Calculated properties

HfO2 (100) (P42/nmc), film thickness 10.7 Å by HSE06@PBE → EA 1.36 eV; vs measured: HfO2 (phase not stated): electron affinity 2.7 eV
CdZn5O6 (P3m1), neutral Zn interstitial, 36-atom supercell, referenced to the pure elements by DFT-r2SCAN → formation energy E_f 1.49 eV
Zr3GeO8 (P2/m) by DFT-HSE06 → computed band gap E_g 4.04 eV
ZnCdSe2 (P3m1), Ga substituting for Zn (site 1 of 2), 1 in 8 by DFT-r2SCAN → computed max. energy gap near E_F 0.851 eV, computed E_LUMO − E_HOMO 0.000 eV; vs measured: undoped ZnCdSe2 (alloy, F-43m): band gap 2.1 eV (experimental value quoted from Adachi's 2009 compilation)
D022 TaAl3 (100), film thickness 3.8 Å by DFT-r2SCAN (remark: doubtful) → near-Fermi-level density of states (DOS, window half-width ≈ 0.2 eV) 0.853 states/eV per atom
ordered Ga1.5Al0.5S3 (R3), Ga-site Sn (site 2 of 3), 1 out of 9 by DFT-PBEsol (remark: doubtful) → total spin moment m_s of the cell 0.367 Bohr magnetons, largest single-site spin moment (m_max) 0.068 Bohr magnetons
cubic MoO3 by DFT-PBEsol → atomic volume 13.6 Å3/atom; vs measured: MoO3 (Pnma): volume 12.69 Å³/atom (diffraction)
4H-Ge (0001), H-capped slab of thickness 20.0 Å by DFT-PBEsol → EA 4.09 eV
ordered ZnGa0.5Al1.5O4 (R-3m), Zn-site Cu, 1 out of 4 by DFT-PBEsol → total spin moment m_s of the cell 0.998 Bohr magnetons, largest single-site spin moment (m_max) 0.618 Bohr magnetons
ordered Ga0.5Al2.5N2As (P3m1), N-site O (site 1 of 4), 1 out of 16 by DFT-PBE → a-axis lattice constant 3.411 Å, lattice parameter c 17.21 Å, average nearest-neighbor distance at the 4-coordinate dopant site 2.069 Å, relative change in volume per atom 0.581 %
GaAlP2 (Pmn21), (100) surface, 7.7 Å film by rSCAN (remark: doubtful: it includes the strain energy of another functional's geometry) → E_surf 0.87 J/m²
ordered Sn0.5Ge0.5O2 (P2/c), neutral H in an interstitial position, 24-atom supercell, referenced to the pure elements by DFT (LDA) (remark: doubtful: it includes the strain energy of another functional's geometry) → formation energy E_f 0.81 eV